CaAl₂O₄ [#4] by r2SCAN+rVV10 -> average volume per atom 12.6 A^3/atom [experimental value: CaAl2O4 (P21/c): volume = 12.76 Å³/atom (diffraction)]
NiIr3 [I4/mmm] by r2SCAN+rVV10 -> average volume per atom 13.3 A^3/atom
Hf₄BN₂ [#12] by DFT (r2SCAN) -> average volume per atom 14.1 A^3/atom
SrAg2 [Imma] by revTPSS -> average volume per atom 24.9 A^3/atom [experimental value: volume = 25.57 Å³/atom (diffraction)]
LaSbS3 [Pnma] by r2SCAN+rVV10 -> average volume per atom 25.2 A^3/atom
MgZn₂O₃ [#36] by DFT (r2SCAN) -> average volume per atom 11.8 A^3/atom
Y₃VO₆ [#206] by r2SCAN+U+rVV10 -> average volume per atom 13.6 A^3/atom
Ca14CuCdO16 [Pmmm] by r2SCAN+U -> average volume per atom 13.5 A^3/atom
ScHfSn [P4/nmm] by DFT (r2SCAN) -> average volume per atom 23.3 A^3/atom
Si₂Se [#63] by HSE06+D3 -> average volume per atom 22.0 A^3/atom
NiAsSe [#198] by DFT (r2SCAN) -> average volume per atom 16.6 A^3/atom [experimental value: volume = 16.66 Å³/atom (diffraction)]
InS [#58] by DFT (r2SCAN) -> average volume per atom 24.9 A^3/atom [experimental value: volume = 23.29 Å³/atom (diffraction)]
ReO3-type AlF₃ by r2SCAN+rVV10 -> average volume per atom 11.6 A^3/atom [experimental value: AlF3 (R-3c): volume = 10.92 Å³/atom (diffraction)]
ZnHPO₄·H₂O [#2] by r2SCAN+rVV10 -> average volume per atom 9.4 A^3/atom
BiAl(BO3)2 [C2] by r2SCAN0 -> average volume per atom 13.3 A^3/atom
AcSi₃ [#194] by DFT (r2SCAN) -> average volume per atom 21.4 A^3/atom
MgHgSi₂P₄ [#82] by DFT (r2SCAN) -> average volume per atom 21.0 A^3/atom
Ta₅W₁₁ [#6] by DFT-PBEsol -> average volume per atom 16.2 A^3/atom
low clinoenstatite MgSiO₃ by DFT (r2SCAN) -> average volume per atom 10.3 A^3/atom [experimental value: volume = 10.61 Å³/atom (diffraction)]
LuCuS₂ [#156] by r2SCANh -> average volume per atom 19.5 A^3/atom [experimental value: LuCuS2 (Pnma): volume = 20.06 Å³/atom (diffraction)]
In₂TeS₄ [#87] by r2SCAN+rVV10 -> average volume per atom 25.6 A^3/atom
CaDy2S4 [I-42d] by hybrid DFT (HSE06) -> average volume per atom 20.8 A^3/atom
CeIr₂Ge₂ [#129] by DFT (r2SCAN) -> average volume per atom 18.2 A^3/atom [experimental value: volume = 18.14 Å³/atom (diffraction)]
cubic Na₃SbSe₄ [#217] by r2SCAN+rVV10 -> average volume per atom 25.6 A^3/atom [experimental value: volume = 26.38 Å³/atom (diffraction)]
LiTaO₂ [#194] by r2SCANh -> average volume per atom 9.4 A^3/atom
Er4CdS2 [Cmcm] by DFT (r2SCAN) -> average volume per atom 23.9 A^3/atom
Rb₂SnO₂ [#19] by DFT (r2SCAN) -> average volume per atom 24.4 A^3/atom [experimental value: volume = 24.10 Å³/atom (diffraction)]
LaNi₂AsN [#63] by DFT (r2SCAN) -> average volume per atom 14.6 A^3/atom
Ca4LaTe5 [I4/mmm] by r2SCAN+rVV10 -> average volume per atom 32.4 A^3/atom
BaPdGe₂ [#63] by r2SCAN+rVV10 -> average volume per atom 23.2 A^3/atom
Sc₃As₂S [#71] by DFT-PBEsol -> average volume per atom 18.9 A^3/atom
DyNi₂Ga [#62] by DFT (r2SCAN) -> average volume per atom 15.7 A^3/atom